According to PET-OMat-S (machine-learned potential), cubic MgNi$_4$Sb (F$\bar{4}$3m) has a lowest optical phonon at the zone centre (negative if imaginary) of -33.56 cm⁻¹.

According to PET-OMAD-S (machine-learned potential), tetragonal Na$_4$SeS (P4/mmm) has a shear modulus (Hill average) of 15.15 GPa, a Young's modulus (Hill average) of 37.80 GPa, a highest zone-centre vibration of the computed cell of 230.5 cm⁻¹, an energy of mixing from Na2S and Na2Se in the Fm-3m structure of 3.909 meV/atom, a Poisson's ratio (Hill average) of 0.248 and a longitudinal speed of sound in a polycrystal of 4.435 km/s.

At the PBEsol+SOC level, monoclinic CrAuSe$_4$ (P2/m) shows a magnetic moment of 0.00 μB per atom.

According to HSE06, tetragonal Cr$_3$WSb$_8$ (P422) ((110) biaxial strain, ε = -3.6%) has a magnetic moment of 0.88 μB per atom.

At the PET-OMat-S (machine-learned potential) level, tetragonal La$_3$FeSb (P4mm) shows a shear modulus (Hill average) of 12.11 GPa, a Young's modulus (Hill average) of 33.28 GPa, an elastic constant C11 of 62.11 GPa, an elastic constant C12 of 34.50 GPa, an elastic constant C13 of 30.16 GPa and an elastic constant C33 of 85.84 GPa.

According to HSE06, Zr5TaC2N4 (P-6m2) has a density of states within about 0.4 eV of the Fermi level of 0.192 states/eV per atom.

At the r2SCAN level, tetragonal RbAuC$_2$ (P4/mmm) (-1.5% strain applied along the [001] axis) shows an energy relative to the unstrained cell of 7.563 meV/atom and a uniaxial stress, positive in tension of -6.334 GPa.

At the WC level, rhombohedral ScAuO$_2$ (R$\bar{3}$m) shows a hole mass (harmonic mean over directions) of 0.368 m_e.

At the PBEsol level, tetragonal SrIn$_4$ (I4/mmm) shows a density of states within about 0.2 eV of the Fermi level of 0.274 states/eV per atom, a Drude plasma energy (mean over directions) of 4.240 eV, a Drude plasma energy (in the basal plane) of 4.824 eV, a Drude plasma energy (along c) of 2.717 eV, a resistivity times mean free path, ρλ (mean over directions) of 26.98 10⁻¹⁶ Ω m² and a resistivity times mean free path, ρλ (in the basal plane) of 21.62 10⁻¹⁶ Ω m².

According to HSE06, tetragonal CsAgHgSe$_2$ (I$\bar{4}$m2) has a calculated smallest direct gap of 1.053 eV.

At the PBEsol level, trigonal BaPtWO$_6$ (P312) shows an elastic constant C13 of 65.71 GPa, an elastic constant C33 of 102.4 GPa, an elastic constant C44 of 33.22 GPa, a Poisson's ratio (Hill average) of 0.345, a longitudinal speed of sound in a polycrystal of 4.366 km/s and a transverse speed of sound in a polycrystal of 2.121 km/s.

At the N12 level, hexagonal AuIrO$_2$ (P6$_3$/mmc) shows a bulk modulus of 187 GPa.

At the HSE06 level, trigonal TiTaNbRu$_3$ (P3m1) shows a calculated band gap of 0.00 eV.

At the r²SCAN+D3(BJ)-ATM level, tetragonal BaO$_2$ (+1.5% [001] uniaxial strain, lateral dimensions fixed) (remark: without LO-TO splitting) shows a highest zone-center phonon of 900 cm⁻¹. Measurements on unstrained BaO2 (I4/mmm) find a highest zone-centre phonon of 843 cm⁻¹ (powder, Raman).

According to r2SCAN, La2Cu4ZnHg3 (C222) has a volume of 20.3 Å³ per atom.

At the LAK level, orthorhombic Nb$_3$V$_2$Cr (Cmmm) (+3.6% (001) biaxial strain, out-of-plane dimension fixed) shows a calculated band gap of 0.00 eV.

At the GW (G0W0 from PBE) level, hexagonal NaClF$_2$ (P6$_3$/mmc) shows a calculated smallest direct gap of 6.768 eV.

At the r2SCAN level, monoclinic SrCaMg$_4$P$_2$As$_2$ (Cm) shows a static dielectric constant of 13.6.

According to PBEsol, rhombohedral Mg$_2$Mn$_5$STe$_6$ (R3m) (keeping the Mg$_2$Zn$_5$STe$_6$ lattice) has a density of states within about 0.4 eV of the Fermi level of 0.500 states/eV per atom, a spin polarisation near the Fermi level of -59.31 % and a largest spin moment on one atom of 4.321 μB.

At the r2SCAN level, RhPtAl2 (P4/mmm) shows a formation energy of -1.09 eV per atom.

At the PBEsol level, hexagonal Hf$_2$Sn (P6$_3$/mmc) shows a phonon-limited resistivity at 300 K of 37.5 μΩ cm.

At the SCAN+rVV10 level, CsRb2InCl4 (P2/m) (remark: doubtful) shows a hole mass (harmonic mean over directions) of 2.223 m_e.

At the HISS level, orthorhombic LaZnSi (Imma) shows a calculated band gap of 0.00 eV.

At the r²SCAN+SOC level, tetragonal Sr$_2$P (I4$_1$/amd) shows a formation energy of -0.98 eV per atom.

According to r2SCAN, AgMn2InTe4 (I-42m) (+0.75% biaxial strain in the (001) plane) has a lowest optical phonon at the zone centre (negative if imaginary) of 38.34 cm⁻¹.

At the mBJ level, tetragonal BeHgGeS$_4$ (I$\bar{4}$) (keeping the BeHgGeSe$_4$ lattice) shows a calculated band gap of 2.07 eV.

At the AK13 level, anatase TiO$_2$ (shear strain of +4.5% between the [100] and [001] directions) shows a calculated smallest direct gap of 2.842 eV. In experiments on unstrained TiO2 (anatase, I41/amd), the smallest direct gap is 3.5 eV.

According to PBEsol, orthorhombic Rb$_2$CdO$_2$ (Ibam) (remark: without LO-TO splitting) has a highest zone-center phonon of 418 cm⁻¹.

At the r2SCAN level, monoclinic Ba$_4$P$_2$FBr (P2/m) shows a lowest optical phonon at the zone centre (negative if imaginary) of -84.63 cm⁻¹.

According to MS-PBEl, monoclinic Zn$_2$As$_2$O$_7$ (C2/c) (remark: doubtful: it includes the strain energy of another functional's geometry) has a formation energy of -1.22 eV per atom.

According to MACE-MPA-0 (machine-learned potential), tetragonal DySc$_4$ (I4/mmm) has a formation energy of 0.05 eV per atom.

At the PBEsol level, tetragonal Ti$_2$Zn$_5$Ir (I4/mmm) shows a density of states within about 0.4 eV of the Fermi level of 0.729 states/eV per atom and a highest zone-centre vibration of the computed cell of 287.6 cm⁻¹.